DFT results

HSE06 gives the point defect F_O (site 2 of 3) in O6Sn5 in P2_1/c, monoclinic (on 1 of 24 sublattice sites) (remark: doubtful: the moment doesn't fit the electron count, so bands are partly filled on this k-mesh) a calculated widest band gap in the vicinity of the Fermi level of 1.136 eV, a calculated HOMO-LUMO energy gap ΔE_HL of 0.000 eV, a total spin magnetic moment of the cell of 0.500 μB and a largest single-site spin moment (m_max) of 0.040 μB.

SCAN gives a neutral H interstitial in MgCd3O4 in Cmmm (32-atom cell) a calculated widest band gap in the vicinity of the Fermi level of 0.225 eV and a calculated HOMO-LUMO energy gap ΔE_HL of 0.000 eV.

CAM-B3LYP gives hexagonal LiO a calculated widest band gap in the vicinity of the Fermi level of 8.053 eV and a calculated HOMO-LUMO energy gap ΔE_HL of 8.053 eV. In the lab, it shows an optical gap of 3.0 eV (powder, 295 K, UV/Vis diffuse reflectance).

r2SCAN+rVV10 predicts that the point defect Nb_Ti in O7Ti2V2 in C2/m, monoclinic (on 1 of 6 sublattice sites) has a calculated widest band gap in the vicinity of the Fermi level of 0.313 eV and a calculated HOMO-LUMO energy gap ΔE_HL of 0.000 eV.